formula; space group; system; functional; remark; mean atomic volume [Å³/atom]; experiment
Fe11Si (iron silicide); Cmmm; nonmagnetic calculation; OFR2; -; 10.0; -
Cu2CoS3 (copper cobalt sulfide); Pmmn; -; r2SCAN; -; 17.9; -
tungsten hemiboride; I4/mcm; external pressure of 9 GPa; HISS+SOC; -; 11.8; W2B (I4/mcm) at ambient pressure: volume 12.26 Å³/atom (diffraction)
Pt-Ni compound Pt4Ni5; I4/mmm; under biaxial strain of +1.6% in the (001) plane; PBEsol; -; 12.7; -
C4H8N2S2; C2/c; external pressure of 2 GPa; HSE06+D3; -; 8.6; C4H8N2S2 (C2/c) at ambient pressure: volume 9.57 Å³/atom (273 K, diffraction)
ScAl2Ga2N5; Imm2; Imm2 order with 40% unlike pairs; PBEsol; doubtful: it relaxed to a cell whose proportions differ from the given one's by over 8%; 11.5; -
C14H12O8S4; P-1; under biaxial strain of +2% in the (001) plane; rVV10; -; 11.3; unstrained C14H12O8S4 (P-1): volume 11.43 Å³/atom (100 K, diffraction)
Cd3Pb5O8 (cadmium lead oxide); Cm; -; HSE06; -; 18.3; -